Simulation summary

crystal; symmetry; system; method; result; experiment
Al₂BC; R3̄m, no. 166; -; PBEsol, Reuss's bound at 300 K; Reuss-averaged bulk modulus at 300 K (PBEsol) 150 GPa; -
NaCdS₃C₃N₃; P6₃/m, no. 176; -; r2SCAN meta-GGA; cell volume per atom 23.9 Å3/atom; -
RbN3; C2/m; -; r2SCAN, of the electrons alone, at long wavelengths; "optical anisotropy Δn 0.393; RI 1.601"; -
SnKCsClF₃; Pnma, no. 62; -; the Bethe-Salpeter equation (on r2SCAN's bands); "BSE binding energy of the lowest singlet exciton 1.277 eV; energy offset ΔE of the lowest optically bright exciton from the lowest singlet state 7 meV; energy spacing from the lowest singlet exciton (S1) to the first nondark one 7 meV; total oscillator strength of the first bright excitonic transition 1.99 per nm³; f_osc (first bright exciton, optimal polarization) 6.0 per nm³; singlet–triplet energy gap ΔEST 669.4 meV"; -
LiAlCl4; I41/a; -; r2SCAN+rVV10; calculated energy band gap 6.04 eV; -
YLu₂S₄; Cmmm, no. 65; -; r2SCAN, from the optical spectrum; free-carrier plasma frequency ωp 3.93 eV; -
Sc₂AuGeTe₅; P2/m, no. 10; spin-unpolarized; r2SCAN+rVV10; "density ρ 6.01 g/cm3; atomisation energy per atom 3.94 eV/atom"; -
H₈Si₇O₃F₆; P1, no. 1; start: r²SCAN; GW (G0W0@r2SCAN); calculated energy band gap 5.38 eV; -
BaLiH₃; Pm3̄m, no. 221; -; r2SCAN+rVV10; cell volume per atom 12.6 Å3/atom; -
NbCoB3; Cmcm; -; a learned potential, at 300 K with vibrations, on a structure that the potential relaxed and DFT didn't; V(300 K) from an ML potential including phonons 8.73 Å3/atom; -
Ga₃Cd₉Ti₄; P4/mmm, no. 123; -; r2SCAN+rVV10; cell volume per atom 18.4 Å3/atom; -
PaRhSn; F-43m; -; DFT (PBEsol); cell volume per atom 23.0 Å3/atom; -
BeRu₂Nb; Fm3̄m, no. 225; -; DFT (PBE); E_form -0.28 eV/atom; -
VTl₃S₄; I4̄3m, no. 217; -; HSE06 hybrid DFT; calculated energy band gap 2.73 eV; band gap 1.8 eV
LiSbP2Se6; R-3; -; r2SCAN, of the electrons alone, at long wavelengths; "RI 2.794; optical anisotropy Δn 0.798"; -
NbYbN₂; R3̄m, no. 166; -; r2SCAN meta-GGA; "density ρ 10.30 g/cm3; decomposition energy (negative if stable) 8 meV/atom; atomisation energy per atom 6.07 eV/atom; N(EF) 0.53 per eV per atom"; -
Ti₃SiC₂; P6₃/mmc, no. 194; -; r2SCAN meta-GGA; E_form -0.93 eV/atom; -
RuNiNa₂As₂; P4/nmm, no. 129; -; r2SCAN meta-GGA; "density ρ 5.32 g/cm3; decomposition energy (negative if stable) 7 meV/atom; atomisation energy per atom 3.60 eV/atom; N(EF) 0.53 per eV per atom"; -
PbInNi₃S₂; R3̄m, no. 166; -; r2SCAN meta-GGA; total magnetic moment per atom 0.12 μB per atom; -
SnCsBr₃; Cmcm, no. 63; -; r2SCAN+rVV10 with independent particles and HSE06's gap, at long wavelengths; "long-wavelength birefringence in the independent-particle approximation 0.257; static refractive index in the independent-particle approximation 2.16"; -
Zn₃TiLi₂; P4/mmm, no. 123; -; DFT (PBE); calculated energy band gap 0.00 eV; -
Ba₂O₂F₂; C2/m, no. 12; -; r2SCAN meta-GGA; cell volume per atom 18.1 Å3/atom; -
SnSc₃C; Pm3̄m, no. 221; -; r2SCAN meta-GGA; E_form -0.90 eV/atom; -
VMnTl₂Br₆; P2₁/c, no. 14; -; r2SCAN+U+rVV10; "density ρ 5.82 g/cm3; decomposition energy (negative if stable) 42 meV/atom"; -
OsTaSb; P4/nmm, no. 129; -; r2SCAN meta-GGA; "density ρ 14.31 g/cm3; decomposition energy (negative if stable) 511 meV/atom; atomisation energy per atom 5.98 eV/atom; N(EF) 0.72 per eV per atom"; -
Ni₂ThP₂; I4/mmm, no. 139; -; r2SCAN meta-GGA; "density ρ 8.85 g/cm3; decomposition energy (negative if stable) 74 meV/atom; atomisation energy per atom 5.45 eV/atom; N(EF) 0.55 per eV per atom"; -
BaSb₂O₆; P3̄1m, no. 162; -; HSE06 hybrid DFT; "calculated minimum direct band gap 5.01 eV; calculated Eg^SOC 4.93 eV; density ρ 5.58 g/cm3; decomposition energy (negative if stable) -181 meV/atom"; -
SrI₂O₆; P2₁, no. 4; -; r2SCAN meta-GGA; cell volume per atom 15.9 Å3/atom; SrI2O6 (P-1): volume 16.06 Å³/atom (296 K, diffraction)
WVCsO₆; P1, no. 1; -; r2SCAN meta-GGA; E_form -2.47 eV/atom; -
CaLa5Al2; Amm2; -; r2SCAN meta-GGA; E_form -0.22 eV/atom; -
Rh₂CaSi₂; I4/mmm, no. 139; -; r2SCAN, from the optical spectrum; free-carrier plasma frequency ωp 4.61 eV; -
Al₃ZnLa; I4mm, no. 107; -; phonons alone in PBEsol, at 300 K; electron λ_mfp(300 K) 11.2 nm; -